NpPt3 (P63/mmc): theory against experiment

Lattice constant a. Calculations give 5.781 Å with PBEsol. Experiment gives 5.822 Å (X-ray powder diffractometry).

Lattice constant c. Calculations give 9.498 Å with PBEsol. In the lab it is 9.575 Å (X-ray powder diffractometry).

Band gap. Calculations give 0.00 eV with r²SCAN. Measurements give 0 eV (TiNi3 type, metallic, no gap).